First-principles data

LDA run on AlGaInP3 in Imm2, No. 44 finished: electron band mass = 0.15 m_e
GGA-PBEsol run on cubic O3SrTi in Pm-3m, No. 221 finished: electron band mass = 0.55 m_e; vs measured: electron mass 1.8 mₑ (roughly, a density-of-states mass, at light doping, below 9 K, from the electronic specific heat, on Nb-doped single crystals)
GGA-PBE run on Bi2Te4Zn, two-dimensional (2D) nanosheet finished: electron band mass = 0.23 m_e
GGA-PBEsol run on CO2 in C2, No. 5 (remark: doubtful) finished: electron band mass = 1.81 m_e
GGA-PBE run on Al3LuO6 in R3, No. 146 finished: electron band mass = 0.37 m_e
GGA-PBEsol run on CuTaS3 in Pnma, +2% biaxial strain in the (001) plane, other dimensions held finished: electron band mass = 1.04 m_e
SCAN run on GeHfO4 in Cmmm, No. 65 finished: electron band mass = 0.36 m_e
PBE+D3(BJ) run on MgO2Zn in P-4m2, No. 115, -2.4% isotropic strain within the (110) plane finished: electron band mass = 0.27 m_e